Pt2GaSb (Pmn21, #31), +2.4% biaxial strain in the (001) plane, other dimensions held
functional: PBEsol
average DOS within approximately ±0.2 eV of the Fermi level: 0.279 states/eV per atom
total energy per atom referenced to zero strain: 19.90 meV/atom
mean in-plane stress σ∥ (positive = tensile): 7.143 GPa

cubic SrVO3 (Pm-3m)
functional: PBEsol
average DOS within approximately ±0.2 eV of the Fermi level: 0.315 states/eV per atom

cubic Li3Bi
functional: r²SCAN
incompressibility: 30 GPa

Ti6Fe7Ga8Al8 (Fm-3m, #225)
functional: PBE
maximum local spin moment: 1.720 μB

EuCu10P4 (C2/m, #12)
functional: PBE+U
net magnetic moment μ: 0.47 μ_B/atom

anti-CdI2-type W2C
functional: PBEsol
atomic volume: 12.3 Å³/atom

HfZr3O8 (I-42m, #121), -0.75% biaxial strain in the (110) plane
functional: PBEsol
remark: doubtful
orientationally averaged effective hole mass (harmonic average): 1.601 m_e

LiNbO3-type MgTiO3
functional: PBE
Debye characteristic temperature from elastic data: 682.5 K
expt.: MgTiO3 (R-3): Debye temperature 687 K (from elastic constants, from the density and sound velocities measured by Liebermann)

Si2GeC (Cm, #8), +2% uniaxial strain along [010]
functional: MACE-MPA-0 (machine-learned potential)
remark: doubtful: it relaxed to a cell whose proportions differ from the given one's by over 8%
atomic volume: 15.1 Å³/atom

PtSSe (P3m1)
functional: SevenNet-l3i5 (machine-learned potential)
remark: doubtful: it includes the strain energy of another functional's geometry
ΔHf: -0.32 eV/atom

Cd3In2SnO8 (Cm, #8)
functional: PBEsol
ΔHf: -1.36 eV/atom

Hf2MoN3 (P-3m1, #164)
functional: PBE
average DOS within approximately ±0.2 eV of the Fermi level: 0.444 states/eV per atom

Cs4PtPdC4 (P-3m1)
functional: WC
computed bandgap: 1.47 eV

TaSnTe4 (P3m1, #156)
functional: LAK
average DOS within approximately ±0.2 eV of the Fermi level: 0.626 states/eV per atom

Cd3HgSe2Te2 (Pmm2, #25), -1% biaxial strain in the (001) plane
functional: Stillinger-Weber (force field)
total energy per atom referenced to zero strain: 1.319 meV/atom
mean in-plane stress σ∥ (positive = tensile): -0.688 GPa

Cu5NiSn2 (Pm, #6)
functional: PET-OMat-S (machine-learned potential)
GH: 45.79 GPa
VRH-averaged elastic modulus E: 121.4 GPa
νH: 0.326
polycrystalline longitudinal elastic wave velocity vl: 4.428 km s⁻¹
isotropic aggregate VS: 2.252 km s⁻¹
Debye characteristic temperature from elastic data: 310.9 K